MgCd2I6 (C2/m, no. 12) / hybrid DFT (HSE06) / theoretical smallest direct gap 3.35 eV / theoretical energy gap including spin-orbit interaction 2.91 eV / theoretical lowest direct energy gap with spin–orbit effects 3.06 eV
ScZrCo (Cm, no. 8) / DFT (r2SCAN) / orbital-resolved DOS at EF for Sc 3d (eV⁻¹ per Sc atom) 0.59 / orbital-resolved DOS at EF for Zr 4d (eV⁻¹ per Zr atom) 0.90 / orbital-resolved DOS at EF for Co 3d (eV⁻¹ per Co atom) 0.36
defect stannite zinc gallium selenide / DFT (r2SCAN) / r²SCAN bandgap excluding SOC 1.60 eV [lab value: band gap 2.44 eV (defective stannite, single crystal, 0 K, temperature-dependent optical absorption)]
Ba2GaGe (Amm2) / DFT (r2SCAN) / orbital-resolved DOS at EF for Ba 5d (eV⁻¹ per Ba atom) 0.43 / orbital-resolved DOS at EF for Ga 4s (eV⁻¹ per Ga atom) 0.014 / orbital-resolved DOS at EF for Ga 4p (eV⁻¹ per Ga atom) 0.48 / orbital-resolved DOS at EF for Ge 4s (eV⁻¹ per Ge atom) 0.004 / orbital-resolved DOS at EF for Ge 4p (eV⁻¹ per Ge atom) 0.14